Computed values

cubic Nb6PdAu [#200] was studied in PBEsol+DMFT, where its largest lasting magnetic moment of any d shell in the paramagnetic regime equals 0.169 μ_B, its maximum instantaneous local moment of a d shell equals 1.756 μ_B and its quasiparticle mass renormalisation equals 1.154. Within DFT-PBEsol, Ga6AlP3Bi4 [R3m] is found to have an E_form of -0.02 eV atom⁻¹. tetragonal ordered Ga0.6Al0.4Bi [#119] was studied in DFT-PBEsol, where its lowest zone-center optical phonon frequency (negative if imaginary) equals 29.86 cm^-1. cubic VPtAl [#216] was studied in PET-MAD-S 1.6 (machine-learned potential), where its bulk modulus equals 153 GPa. Within DFT (LDA), orthorhombic ScVO4 [#63] (remark: doubtful) is found to have a directionally averaged hole effective mass (harmonic mean) of 2.161 m₀. FeCo4Pd [P2/m] was studied in PET-OMat-S (machine-learned potential), where its lowest zone-center optical phonon frequency (negative if imaginary) equals 100.5 cm^-1. Within DFT (LDA), LiNbO2 [P63/mmc] is found to have an E_form of -2.77 eV atom⁻¹. Within DFT-PBEsol, tetragonal AgSn3 [#123] is found to have a mean NN distance of 3.082 Å and an average distance from the Sn site to its 12 nearest neighbors of 3.281 Å. ZnYAl4 [P-3m1] was studied in DFT-HSE06, where its average DOS within approximately ±0.4 eV of the Fermi level equals 0.399 states/eV per atom. Within DFT-PBEsol, TiNiCu [I4mm] is found to have an atomic volume of 12.4 Å^3/atom. Within DFT-PBEsol, tetragonal Sc3CoRuNi [#139] is found to have an average DOS within approximately ±0.4 eV of the Fermi level of 0.460 states/eV per atom, a Voigt–Reuss–Hill shear modulus of 63.82 GPa, a Hill-averaged Young's modulus of 165.6 GPa, a frequency of the highest optical mode at Γ in the computed cell of 312.0 cm^-1, an energy of mixing ΔE_mix (reference states: Sc3Ru2Ni and Sc3Co2Ni, both in space group P4/mmm) of -11.26 meV/atom and a ν_VRH of 0.298. tetragonal TaPd [#129] (+1.6% [100] uniaxial strain) was studied in SevenNet-0 (machine-learned potential) (remark: without LO-TO splitting), where its top zone-centre optical mode equals 188 cm^-1. Within MACE-MPA-0 (machine-learned potential), orthorhombic WMoRuNi [#25] is found to have a Voigt–Reuss–Hill shear modulus of 80.29 GPa, a Hill-averaged Young's modulus of 218.9 GPa, a ν_VRH of 0.363, an isotropic aggregate V_P of 5.382 km/s, a shear sound speed (polycrystalline) of 2.493 km/s and a θ_D from elastic constants of 345.9 K. Within BLYP, trigonal ordered Hf0.75Ti0.25P [#156] (external pressure of 5 GPa) is found to have an atomic volume of 17.6 Å^3/atom. Experiment gives In (I4/mmm) a band gap of 0 eV (a metal, no gap). hcp In was studied in HSE12s+SOC, where its calculated electronic band gap equals 0.00 eV. Within DFT-r2SCAN, tetragonal LuCoBN [#129] is found to have a ρ_calc of 10.10 g cm⁻³, a mean NN distance of 1.836 Å, a cell length a of 3.395 Å, a c lattice constant of 7.382 Å and an average distance from the Lu site to its 5 nearest neighbors of 2.381 Å. tetragonal LaCd2SnGe [#107] (fixed LaAg2SnGe cell) was studied in HISS, where its calculated electronic band gap equals 0.00 eV. Bi3Sb2Te [P-3m1] was studied in DFT-HSE06, where its average DOS within approximately ±0.2 eV of the Fermi level equals 0.548 states/eV per atom. In experiments on In0.5Ga0.5N (alloy, wurtzite, P63mc), the band gap is 1.75 eV (film, 295 K, optical absorption). Within GW (G0W0@PBEsol), trigonal ordered In0.5Ga0.5N [#156] (-1% [0001] uniaxial strain) is found to have a calculated lowest direct bandgap of 1.138 eV. Within HISS, Mo2Ru3Ni [P-6m2] (+4.5% shear strain between [11-20] and [1-100]) is found to have a net spin moment of 0.19 μB per atom. Within AM05, tetragonal MgHgSiGeP4 [#82] is found to have an electron band mass of 0.83 m₀. Within DFT-r2SCAN, ScZrNi2 [Cmmm] is found to have an average DOS within approximately ±0.4 eV of the Fermi level of 0.845 states/eV per atom. Within rev-vdW-DF2, tetragonal ordered TiIn0.2Al0.8 [#123] is found to have an E_form of -0.36 eV atom⁻¹. Within DFT-HSE06, trigonal SrSnSeO6 [#149] is found to have a calculated electronic band gap of 4.36 eV.